{"formula": "magnesium mercury phosphide (Mg2HgP2)", "sg": "P3m1", "xc": "DFT-PBEsol", "wavenumber of the lowest-lying optical phonon at the Brillouin zone centre (negative if imaginary) [cm-1]": 92.92}
{"formula": "cadmium zinc oxide (Cd3ZnO4)", "sg": "Pm", "xc": "PET-OMAD-S (machine-learned potential)", "wavenumber of the lowest-lying optical phonon at the Brillouin zone centre (negative if imaginary) [cm-1]": 42.85}
{"formula": "HgMg3S3Se", "sg": "R3m", "xc": "PET-OMAD-S (machine-learned potential)", "wavenumber of the lowest-lying optical phonon at the Brillouin zone centre (negative if imaginary) [cm-1]": 26.19}
{"formula": "quicklime (CaO)", "sg": "P63/mmc", "xc": "r2SCAN+D4", "wavenumber of the lowest-lying optical phonon at the Brillouin zone centre (negative if imaginary) [cm-1]": 186.1, "one-third of the trace of the high-frequency dielectric tensor": 3.595, "direction-averaged n(0)": 1.896, "birefringence n∥ − n⊥ relative to the optic axis": 0.035, "experiment": "CaO (Fm-3m): refractive index 1.837 (at 600 nm); CaO (rocksalt, Fm-3m): electronic permittivity 3.33"}
{"formula": "Zr2MoAu intermetallic", "sg": "Fm-3m", "xc": "DFT (LDA)", "wavenumber of the lowest-lying optical phonon at the Brillouin zone centre (negative if imaginary) [cm-1]": 128.3}
{"formula": "rhenium molybdenum boride (ReMoB2)", "sg": "Amm2", "case": "on the lattice of ReCrB2", "xc": "DFT-PBEsol", "wavenumber of the lowest-lying optical phonon at the Brillouin zone centre (negative if imaginary) [cm-1]": 200.4}
{"formula": "beryllium zinc sulfide (BeZnS2)", "sg": "Pmc21", "xc": "DFT-PBEsol", "wavenumber of the lowest-lying optical phonon at the Brillouin zone centre (negative if imaginary) [cm-1]": 79.48, "one-third of the trace of the high-frequency dielectric tensor": 5.755, "direction-averaged n(0)": 2.399}
{"formula": "antiperovskite Ca3OSn", "sg": "Pm-3m", "case": "+2.25% biaxial strain in the (110) plane, other dimensions held", "xc": "DFT-HSE06", "wavenumber of the lowest-lying optical phonon at the Brillouin zone centre (negative if imaginary) [cm-1]": 98.93}
{"formula": "PdNi2Al", "sg": "P4/mmm", "case": "at 5 GPa", "xc": "PET-OMat-S (machine-learned potential)", "wavenumber of the lowest-lying optical phonon at the Brillouin zone centre (negative if imaginary) [cm-1]": 152.5}
{"formula": "GeS3SnTe", "sg": "P3m1", "xc": "rVV10", "wavenumber of the lowest-lying optical phonon at the Brillouin zone centre (negative if imaginary) [cm-1]": 25.85}
{"formula": "lead silicide (PbSi2)", "sg": "P2/m", "xc": "DFT-PBEsol", "remark": "metallic, and in good metals electrons carry most of the heat; the lattice part leaves out scattering by electrons, so may be too high", "wavenumber of the lowest-lying optical phonon at the Brillouin zone centre (negative if imaginary) [cm-1]": 17.35, "orientation-averaged phonon thermal conductivity at 300 K [W/(m K)]": 2.703, "orientation-averaged phonon thermal conductivity at 300 K for isotopically pure material [W/(m K)]": 2.729}
{"formula": "RbCsAuBi", "sg": "Ama2", "xc": "SevenNet-0 (machine-learned potential)", "wavenumber of the lowest-lying optical phonon at the Brillouin zone centre (negative if imaginary) [cm-1]": 24.67}
{"formula": "copper chromium sulfide (Cu2CrS4)", "sg": "I-42m", "case": "at 4 GPa", "xc": "r2SCAN+rVV10", "wavenumber of the lowest-lying optical phonon at the Brillouin zone centre (negative if imaginary) [cm-1]": 100.2}
{"formula": "trimanganese silicide (Mn3Si)", "sg": "Pm-3m", "xc": "DFT-PBEsol", "wavenumber of the lowest-lying optical phonon at the Brillouin zone centre (negative if imaginary) [cm-1]": 232.4}
{"formula": "TiIr7 intermetallic", "sg": "Fm-3m", "case": "+2% biaxial strain in the (001) plane, other dimensions held", "xc": "DFT-HSE06", "wavenumber of the lowest-lying optical phonon at the Brillouin zone centre (negative if imaginary) [cm-1]": 98.25}
{"formula": "GeHf2O8Ti", "sg": "Cmm2", "xc": "DFT-r2SCAN", "wavenumber of the lowest-lying optical phonon at the Brillouin zone centre (negative if imaginary) [cm-1]": 85.21, "one-third of the trace of the high-frequency dielectric tensor": 4.908, "direction-averaged n(0)": 2.215}